Computed values

| Crystal | Space group | System | Theory | net magnetization [Bohr magnetons per atom] | experiment |
|---|---|---|---|---|---|
| L12 CuNi3 | - | - | PBEsol | 0.4 | - |
| MnBi | P63/mmc | at 4.5 GPa | revTPSS | 1.7 | MnBi (NiAs type, low-temperature phase, P63/mmc) at ambient pressure: saturation moment per atom 1.92 μB |
| monoclinic GdMoO4Cl | C2/m | - | PBE+U | 1.0 | - |
| tetragonal SrFe2PbO6 | P4/mmm | - | PBEsol | 0.7 | - |
| cubic BaMn3Cr4O12 | Im-3 | - | r2SCAN | 1.1 | - |
| tetragonal Cr9Ag2CuO16 | P-4m2 | - | r2SCAN | 0.9 | - |
| rhombohedral NiO | R-3m | - | LDA+U | 0.0 | - |
| Fe4C | Pm-3m | on the lattice of Fe4N | PBE | 1.6 | - |
| CrNiSe2 | P-3m1 | at 7.5 GPa | PBEsol | 0.6 | - |
| Fe5B2Si | I4/mcm | - | LDA | 1.0 | saturation moment per atom 1.169 μB (tetragonal Cr5B3-type, powder, 10 K, M(H) magnetisation) |
| Fe2SbPSe6 | - | sheet | revPBE | 0.2 | - |
| tetragonal CrFePt3Ni3 | P-4m2 | - | MS2 | 1.2 | - |
| trigonal TiMo2AlCo8 | P3m1 | - | rev-vdW-DF2 | 0.3 | - |
| CoAg3 | R-3m | - | TPSS | 0.5 | - |
| tetragonal Co2PdPtCu4 | P4mm | at 10 GPa | WC | 0.5 | - |
| monoclinic EuAu4As4P2 | C2/c | - | PBE+U | 0.6 | - |